Benchmark for hexagonal Y2O2S (P-3m1)

Static dielectric constant: calculated: DFT (PBEsol) 13.66; r2SCAN meta-GGA 13.2; DFT (PBE) 14.6 | experiment: 18 (approximate value)
Lattice constant c: calculated: DFT (PBE) 6.619 Å; r2SCAN meta-GGA 6.601 Å; DFT (PBEsol) 6.535 Å | experiment: 6.56 Å (hexagonal); 6.563 Å (hexagonal La2O3 type); 6.596 Å
Lattice constant a: calculated: DFT (PBE) 3.804 Å; r2SCAN meta-GGA 3.792 Å; DFT (PBEsol) 3.761 Å | experiment: 3.788 Å (hexagonal)
Band gap: calculated: DFT (PBE) 3.00 eV; DFT-LDA 2.78 eV; rSCAN 3.40 eV; DD-r2SCANH with spin-orbit coupling 4.82 eV; an optimally tuned hybrid with spin-orbit coupling 4.92 eV; QSGW with the vertex 4.93 eV; r2SCAN meta-GGA 3.41 eV; GW (G₀W₀@r2SCAN) 4.85 eV; PBE0 4.87 eV; DFT (PBEsol) 2.88 eV; RPBE 3.10 eV; GW (G₀W₀@PBE) 4.62 eV; HSE06 hybrid DFT 4.14 eV; B3LYP 4.60 eV | experiment: 4.7 eV; 4.6 eV
Density: calculated: r2SCAN+rVV10 4.93 g/cm³; r2SCAN meta-GGA 4.89 g/cm³; DFT (PBEsol) 5.016 g/cm³; HSE06 hybrid DFT 4.92 g/cm³; r2SCAN0 4.93 g/cm³; optB86b-vdW 4.93 g/cm³; rev-vdW-DF2 4.92 g/cm³; DFT (PBE) 4.842 g/cm³ | experiment: 4.86 g/cm³ (trigonal, 293 K)